1. scheelite-type potassium perruthenate, substitutional strontium impurity at the potassium site (Sr_K), 1 out of 4: PBEsol+DMFT maximum long-time d-shell magnetic moment in the paramagnetic phase 0.769 Bohr magnetons, highest instantaneous on-site magnetic moment of the d electrons 1.766 Bohr magnetons
2. TaNb₂VN₄ in P6̄m2, no. 187, (112̄0) surface plane, 7.2 Å thick film: PBEsol N(E) within ~0.2 eV of EF 0.471 states/eV per atom, near-EF spin polarization 1.71 %
3. rubidium copper trichloride in C2/c, no. 15, neutral rubidium vacancy (V_Rb), supercell size: 40 atoms: r2SCAN mean outward displacement of first-shell atoms from the defect site 0.035 angstrom, maximum host-atom displacement Δr_max 0.348 angstrom
4. BaMgAu₂ in R3̄m, no. 166, (101̄0) surface plane, 8.1 Å thick film: HSE06 computed band-gap energy 0.00 eV
5. Ta7Rh6 in R-3m, (10-11) surface, 4.4 Å film: r2SCAN surface energy γ 2.79 J/m^2
6. hexagonal gallium sesquisulfide, substitutional manganese impurity at the gallium site (Mn_Ga) (site 1 of 2), 1 out of 12: DD-r²SCANH (remark: doubtful) computed widest band gap in the vicinity of the Fermi level 1.953 eV [experiment: undoped Ga2S3 (Cc): band gap = 2.8 eV]
7. TaW₂Mo in P4/mmm, no. 123, substitutional niobium impurity at the tantalum site (Nb_Ta), 1 out of 8: PBEsol substitution energy E_sub 0.15 eV
8. Sc₂Au₂Zn₃ in C2/m, no. 12: PBEsol K0 110 GPa
9. orthorhombic copper germanate in Pmma, no. 51: r²SCAN+D3(BJ) volume per atom 11.7 Å³ per atom [experiment: volume = 11.95 Å³/atom (diffraction)]
10. Ca₃Co₄Si₄ in I4̄2m, no. 121: LDA N(E) within ~0.4 eV of EF 0.542 states/eV per atom
11. CaZnAs in C2/m, no. 12: r2SCAN volume per atom 22.7 Å³ per atom
12. MgCu8In3 in P3m1, Ge substituting for In (next to 12 Cu, 3 In and 1 Mg), 1 in 9: r2SCAN cell length a 5.024 angstrom, c-axis lattice parameter 7.859 angstrom, mean dopant–neighbour distance over the 16 closest atoms 2.923 angstrom, atomic volume change ΔΩ/Ω0 -0.595 %
13. Mg₁₂AuIn₃ in P4/mmm, no. 123, neutral magnesium vacancy (V_Mg) (site 5 of 5), supercell size: 32 atoms, reference: pure elements: optB88-vdW (remark: doubtful: it includes the strain energy of another functional's geometry) ΔEf 0.51 eV
14. CaY₂Au₂CuIn₃ in Amm2, no. 38: PET-OMat-S (machine-learned potential) volume per atom 22.7 Å³ per atom
15. LaIrAuAl₅ in Imm2, no. 44: PBEsol volume per atom 18.6 Å³ per atom
16. B₆AlInSb₆As₂ in Fmm2, no. 42: r2SCAN E_form 0.26 eV per atom
17. ordered BeS₀.₅Se₀.₅ in I4̄2d, no. 122, substitutional arsenic impurity at the sulfur site (As_S), 1 out of 8: SOGGA11 substitution energy E_sub 2.62 eV
18. WSeTe in C2/m, no. 12, two-dimensional structure, 4-layer: rVV10 cleavage energy 0.44 J/m^2
19. Mg₂NbRh₄In in P4/mmm, no. 123, neutral rhodium vacancy (V_Rh), supercell size: 32 atoms: r2SCAN N(E) within ~0.4 eV of EF 0.364 states/eV per atom
20. Ca₂MgPd₃Sb₄ in P4̄m2, no. 115, substitutional cadmium impurity at the calcium site (Cd_Ca), 1 out of 8: r²SCAN+SOC N(E) within ~0.4 eV of EF 0.347 states/eV per atom
21. Zr₂GaN in R3m, no. 160: SevenNet-l3i5 (machine-learned potential) stiffness matrix element C44 56.54 GPa, ν_VRH 0.357, longitudinal wave velocity of the polycrystalline aggregate 5.710 km/s, transverse elastic wave velocity in the polycrystal 2.695 km/s, ΘD (elastic) 357.1 K
22. PtSnMoS₆ in P312, no. 149, two-dimensional structure, 3-layer: HSE06 (remark: doubtful: the cells may differ in a second way, such as a distortion that only some of them made, so their differences needn't come from the stated change) ionization potential (IP) 5.94 eV
23. La₃RhAl₃Ge₂ in P6̄2m, no. 189, (101̄0) surface plane, 12.5 Å thick film: HSE06 (remark: doubtful: it includes the strain energy of another functional's geometry) surface energy γ 1.02 J/m^2
24. Mg₅Ni₃O₈ in R3̄m, no. 166, neutral oxygen vacancy (V_O) (next to 4 Mg and 2 Ni), supercell size: 32 atoms: HSE06 (remark: doubtful: the moment doesn't fit the electron count, so bands are partly filled on this k-mesh) computed widest band gap in the vicinity of the Fermi level 1.404 eV, computed E_gap (HOMO-LUMO) 0.000 eV, total magnetic moment per cell 10.5 Bohr magnetons, maximum site-projected spin moment 1.704 Bohr magnetons
25. Ga₂AlAs₃ in Cc, no. 9, (010) surface plane, 3.5 Å thick film: r²SCAN+D3(BJ)+SOC (remark: doubtful: it includes the strain energy of another functional's geometry) surface energy γ 0.65 J/m^2
26. ordered Sn₀.₆Ge₀.₁Si₀.₃ in P1, no. 1, neutral silicon antisite on the tin site (Si_Sn) (site 4 of 6), supercell size: 30 atoms, reference: pure elements: MACE-MPA-0 (machine-learned potential) ΔEf 0.13 eV
27. La₃Zn₈GaIn₃ in P1, no. 1, distant dopant pair: SOGGA (remark: doubtful: it includes the strain energy of another functional's geometry) pair association energy (negative favors association) 0.011 eV
28. K2TlPO4 in I-42m: PBEsol maximum zone-centre vibrational frequency of the computational cell 954.4 cm-1
29. Ta₄Pt₄Al₃In in P4̄3m, no. 215: r²SCAN+SOC (remark: doubtful) directionally averaged hole effective mass (harmonic mean) 0.415 m₀
30. HfZrTiSnS₈ in P2/m, no. 10: r²SCAN+D3(BJ) mass density 4.393 g/cc, average nearest-neighbor distance ⟨dNN⟩ 2.501 angstrom, cell length a 6.246 angstrom, cell parameter along the b axis 3.591 angstrom, c-axis lattice parameter 11.68 angstrom, ∠(a, c) of the conventional cell 90.58 degrees
31. Mg₈Sb₃AsN₂ in Amm2, no. 38: PET-OMAD-S (machine-learned potential) maximum zone-centre vibrational frequency of the computational cell 502.4 cm-1, E_mix (ref. Mg₄Sb₂N and Mg₄As₂N, both I4/mmm) 11.52 meV atom⁻¹
32. SrIn₂SnO₆ in R3, no. 146, substitutional rubidium impurity at the strontium site (Rb_Sr), 1 out of 4: r²SCAN+D3(BJ)-ATM total magnetic moment per cell 1 Bohr magnetons, maximum site-projected spin moment 0.166 Bohr magnetons